Computed values

In experiments on unstrained SnS1.25Se0.75 (alloy, P-3m1), the optical gap is 1.71 eV (300 K, piezoreflectance). Within HSE06@PBE, Sn4S5Se3 [Cm] (+1.6% uniaxial strain along [100], other dimensions held) is found to have a calculated band gap of 1.23 eV.
Experiment gives unstrained Ba3SrNb2O9 (P63/mmc) a volume of 16.33 Å³/atom (diffraction). Ba3SrNb2O9 [P-3m1, No. 164] (biaxially strained by -1.5% in the (0001) plane) was studied in PET-MAD-S 1.6 (machine-learned potential), where its volume equals 15.5 Å³ per atom.
Within vdW-DF-cx, RbCuMnS2 [I-4m2] (+1% biaxial strain in the (100) plane) is found to have a magnetic moment of 0.00 μB per atom.
MgZnO2 [P3m1] (-2% biaxial strain in the (10-10) plane) was studied in CHGNet 0.3.0 (machine-learned potential), where its volume equals 9.7 Å³ per atom.
Within GGA-PBEsol, C1b MnPtSn (at 6 GPa) is found to have a calculated band gap of 0.00 eV.
Within GGA-PBE, LaZn3Si2 [P6/mmm, No. 191] is found to have an elastic constant C33 of 151.0 GPa, an elastic constant C44 of 33.21 GPa, a Poisson's ratio (Hill average) of 0.290, a longitudinal speed of sound in a polycrystal of 4.644 km/s, a transverse speed of sound in a polycrystal of 2.525 km/s and an elastic Debye temperature of 316.4 K.
Within r²SCAN, PbMnCl6 [Pmma, No. 51] (remark: doubtful: it includes the strain energy of another functional's geometry) is found to have a formation energy of -1.03 eV per atom.
Experiment gives RbCdF3 (Pm-3m) a density of 4.971 g/cm³ (perovskite (cubic), 298 K, X-ray) and a = 4.398 Å. cubic RbCdF3 was studied in GGA-PBEsol, where its density equals 4.895 g/cm³, its mean distance to the nearest neighbour equals 2.394 Å, its lattice constant a equals 4.422 Å and its mean distance from the Rb site to its 12 nearest neighbours equals 3.127 Å.